DFT results

HSE gives Mg3Pt2AuGa3 [P-62m] (remark: doubtful) a DOS near E_F (about ±0.2 eV) of 0.299 states/eV per atom.
rMS-RPBEl predicts that ZrAu6Al [P4/mmm] has a ΔH_f of -0.32 eV per atom.
SG4 gives PbAl2S4 [I422] an average electron effective mass of 0.26 m0.
LDA predicts that NiAl4Pb [P4/mmm] has a minimum optical phonon frequency ω_min at the Γ point (imaginary modes negative) of 82.31 cm-1.
r²SCAN predicts that GaBNP [P3m1] (P = 2 GPa) has a (V − V_0)/V_0 of -1.135 %.
vdW-DF3-opt2 predicts that PtCoO2 [R-3m] (at 10 GPa) has a theoretical VBM–CBM gap of 0.00 eV. In the lab, PtCoO2 (delafossite 3R, R-3m) at ambient pressure shows a band gap of 0 eV (metallic, no gap).
BEEF-vdW predicts that KSnH [Ama2] has an atomic volume of 29.5 A^3/atom.
HSE predicts that ordered Sr0.5Ca0.5Si2 [P-3m1] has a theoretical VBM–CBM gap of 0.00 eV.
GGA-PBEsol predicts that SrMg2H6 [P-31m] ((11-20) in-plane biaxial strain of -0.75%) has a minimum optical phonon frequency ω_min at the Γ point (imaginary modes negative) of 41.05 cm-1.
r²SCAN predicts that Sc2FePd [P4/mmm] has a ΔH_f of -0.45 eV per atom.
SCAN+rVV10 predicts that Mg2ZnO3 [P-6m2] has a ΔH_f of -2.57 eV per atom.
optB88-vdW predicts that ordered Cs1.5Rb0.5AuP [Pm] ((001) in-plane biaxial strain of -1.5%) has an atomic volume of 33.0 A^3/atom.